DFT results

CuPt-ordered InGaSb2 (space group R3m) was studied in PBE, where its lattice parameter a equals 4.544 angstrom and its length of lattice vector c equals 22.35 angstrom.

As measured, ZrO2 (Fm-3m) has a = 5.08 Å (fluorite) and a density of 6.09 g/cm³ (cubic, approximate). cubic ZrO2 (space group Fm-3m) was studied in PBE, where its lattice parameter a equals 5.102 angstrom, its crystallographic density D_x equals 6.163 g/cm³, its mean nearest-neighbour (NN) spacing equals 2.209 angstrom and its mean O–neighbor distance (4 nearest neighbors) equals 2.209 angstrom.

Cs2Tl2Cl3F3 (space group R3m) was studied in PBE, where its lattice parameter a equals 7.472 angstrom and its length of lattice vector c equals 18.14 angstrom.

Within PBEsol, Zn substituting for In in Zr2InC MAX phase (space group P63/mmc) (1 in 8) is found to have a lattice parameter a of 3.325 angstrom, a length of lattice vector c of 14.87 angstrom, a ⟨d_NN⟩ (dopant site, 12-fold coordination) of 3.215 angstrom and a volumetric strain based on volume per atom of -0.726 %.

Within PBEsol, a tellurium dopant on a chlorine site (TeCl) in Cs2AgSbCl6 (space group I4/mmm) (1 of 18 replaced) is found to have a lattice parameter a of 7.480 angstrom, a length of lattice vector c of 10.61 angstrom, a ⟨d_NN⟩ (dopant site, 2-fold coordination) of 2.735 angstrom and a volumetric strain based on volume per atom of 0.646 %.

Within r2SCAN, a carbon dopant on a nitrogen site (CN) (site 1 of 3) in hafnium zirconium nitride HfZr5N6 (space group P-6m2) (C doping level: 5.56%) is found to have a lattice parameter a of 3.183 angstrom, a length of lattice vector c of 16.46 angstrom, a ⟨d_NN⟩ (dopant site, 6-fold coordination) of 2.290 angstrom and a volumetric strain based on volume per atom of 0.437 %.

In experiments on FeCo2Ge (Fm-3m), a = 5.743 Å (powder X-ray diffraction). Within PBEsol, Heusler FeCo2Ge (space group Fm-3m) is found to have a lattice parameter a of 5.648 angstrom, a crystallographic density D_x of 9.082 g/cm³, a mean nearest-neighbour (NN) spacing of 2.446 angstrom and a minimum distance between any two atoms of 2.446 angstrom.

A germanium dopant on a gallium site (GeGa) in In3GaSe3S (space group P3m1) (1 of 4 replaced) was studied in PBE+D3(BJ), where its lattice parameter a equals 3.944 angstrom, its length of lattice vector c equals 16.20 angstrom, its ⟨d_NN⟩ (dopant site, 4-fold coordination) equals 2.609 angstrom and its volumetric strain based on volume per atom equals 0.802 %.

Within PBEsol, ordered Ge2.5Si0.5N4 (space group I-4) is found to have a lattice parameter a of 6.774 angstrom and a length of lattice vector c of 6.716 angstrom.

Within PBE, As substituting for Si in diamond cubic Si (space group Fd-3m) (1 in 32) is found to have a lattice parameter a of 5.476 angstrom, a ⟨d_NN⟩ (dopant site, 4-fold coordination) of 2.445 angstrom and a volumetric strain based on volume per atom of 0.025 %.

Within PBE, Sb2AsNF (space group C2/m) is found to have a lattice parameter a of 11.16 angstrom, a lattice parameter b of 3.701 angstrom and a length of lattice vector c of 11.72 angstrom.

Experimentally, YB2 (P6/mmm) has a = 3.298 Å (AlB2 type). Within r2SCAN, AlB2-type YB2 is found to have a lattice parameter a of 3.300 angstrom and a length of lattice vector c of 3.863 angstrom.